double perovskite barium indium niobate by r2SCAN+rVV10 → incompressibility 162 GPa
Sc3Rh2In3 (P-62m) by DFT-r2SCAN → incompressibility 100 GPa
Ba4Ru3O10 (Cmce) by DFT-r2SCAN → incompressibility 108 GPa; vs expt.: bulk modulus 113.3 GPa (X-ray diffraction to 5.4 GPa)
AcCuGa6 (P4/mmm) by DFT-r2SCAN → incompressibility 80 GPa